r2SCANh predicts that grossular (Ca3Al2Si3O12) has a static dielectric constant of 8.4. In experiments on Ca3Al2Si3O12 (Ia-3d), the static permittivity is 8.53 (grossular, 298 K).
B3LYP gives cubic diamond (C) a static dielectric constant of 5.5. As measured, C (Fd-3m) has a static permittivity of 5.7 (roughly).